With r2SCAN, we obtain for cubic perovskite PbZrO₃ an a of 4.161 Å, a density of 7.982 g cm⁻³, a mean nearest-neighbor separation of 2.253 Å and an average bond length from Zr to its 6 closest atoms of 2.081 Å. In the lab, it shows a = 4.161 Å (cubic perovskite, 520 K) and a density of 7.9826 g/cm³ (cubic perovskite, 520 K, X-ray density from lattice constant).
Calculations on NbPSe in Immm with PBE (remark: doubtful: it includes the strain energy of another functional's geometry) yield an E_form of -0.7 eV atom⁻¹.
With PBEsol, we obtain for the (110) surface of Fe2CoNi in P4/mmm (4.1 Å film) a magnetization M of 2.1 Bohr magnetons per atom.
Calculations on Au in Fm-3m with PBE yield a polycrystalline Poisson's ratio ν (Hill average) of 0.435, a polycrystalline longitudinal elastic wave velocity vl of 2.997 km s⁻¹, a transverse acoustic velocity vT in polycrystalline form of 1.013 km s⁻¹ and a ΘD (elastic) of 131.1 K. In experiments on it, the Poisson's ratio is 0.44 (annealed), the longitudinal speed of sound is 3104 m/s, the transverse speed of sound is 1.2 km/s (polycrystal, 295 K) and the Debye temperature is 165 K (low-temperature value).